GaAlP₂ in P3m1, -1.5% [112̄0] uniaxial strain by PBE+D3 -> atomic volume 20.6 Å³/atom
AlGaHfMoO₈ in Cm, -1.2% isotropic strain within the (010) plane by PET-MAD-S 1.6 (machine-learned potential) -> atomic volume 12.1 Å³/atom
GeSnSSe in R3m, +1% biaxial strain in the (0001) plane by PBEsol -> atomic volume 22.9 Å³/atom
PrNi₆Ge₆ in P6/mmm by PBE -> atomic volume 14.4 Å³/atom
Ni₇Cu₆Ge₂ in Fd3̄m by PBE -> atomic volume 12.1 Å³/atom
B2NP in Cm, +2.4% uniaxial strain along [001] by r2SCAN+rVV10 -> atomic volume 9.8 Å³/atom
TlAlBi2 in P4/mmm by PET-MAD-S 1.6 (machine-learned potential) -> atomic volume 28.5 Å³/atom
Dion–Jacobson rubidium lanthanum tantalate, +2% isotropic strain within the (110) plane by r²SCAN -> atomic volume 15.8 Å³/atom
Ba₂La₂MnO₆ in I4/mmm, -1% [110] uniaxial strain by PBEsol -> atomic volume 16.4 Å³/atom
TiMoNb₃Ru₅ in Pm, +3% [100] uniaxial strain by PBE -> atomic volume 15.7 Å³/atom
Al in Fm-3m by PBEsol (remark: doubtful) -> atomic volume 16.2 Å³/atom; vs lab value: volume = 16.41 Å³/atom (diffraction)
CuZnF₃ in Cmcm, under 16 GPa pressure by MACE-MPA-0 (machine-learned potential) -> atomic volume 10.2 Å³/atom
AuGaSSe in Cm, -0.5% isotropic strain within the (001) plane by PBE+D3(BJ) -> atomic volume 21.3 Å³/atom
MoSSe in P3m1, +1.5% isotropic strain within the (0001) plane by PBE+D3(BJ) -> atomic volume 18.9 Å³/atom
GeYSbS₄ in I4̄m2 by MACE-MPA-0 (machine-learned potential) -> atomic volume 23.7 Å³/atom
Li₂NiMn₃O₈ in R3̄m by MACE-MPA-0 (machine-learned potential) (remark: not the ground state) -> atomic volume 10.3 Å³/atom